DFT results

Compound	Space group	System	expt.	Theory	Mean atomic volume [Å³ per atom]
NbTi3N4	#123	-	-	GGA-PBEsol	10
wurtzite CdSe	#186	-	volume = 28.05 Å³/atom (diffraction)	GGA-PBEsol	28
Cu3Al	#223	-	-	GGA-PBEsol	12
Al2InN3	#164	-	-	optB88-vdW	10
zinc-blende BeSe	#216	-	-	r²SCAN	17
YNiSb	#216	uniaxially strained by +1.5% along [001]	unstrained YNiSb (F-43m): volume = 20.96 Å³/atom (diffraction)	DFT-LDA	20
NiMo	#221	-	-	GGA-PBEsol	13
ZrSiO4	I41/amd	-	volume = 10.90 Å³/atom (diffraction)	GGA-PBEsol	11
wurtzite ZnO	P63mc	-1% uniaxial strain along [0001]	unstrained ZnO (P63mc): volume = 11.90 Å³/atom (298 K, diffraction)	PET-OMAD-S+D3(BJ) (machine-learned potential)	12
zinc-blende InP	#216	uniaxially strained by -2.4% along [110]	unstrained InP (F-43m): volume = 25.41 Å³/atom (diffraction)	PET-MAD-S 1.6 (machine-learned potential)	25
TaWTi2	#225	-	-	PET-MAD-S 1.6 (machine-learned potential)	17
zircon-type ScPO4	#141	-	volume = 10.50 Å³/atom (diffraction)	GGA-PBE	11
AlB2N2P	I-4m2	-1.2% uniaxial strain along [100]	-	GGA-PBEsol	9
CsCl-type RhIn	-	-	volume = 16.32 Å³/atom (diffraction)	GGA-PBE	17
TiS	#187	-	TiS (R-3m): volume = 14.86 Å³/atom (diffraction)	GGA-PBEsol	14
Ge2SiC	#115	-1.5% (001) biaxial strain	-	GFN1-xTB (tight binding)	18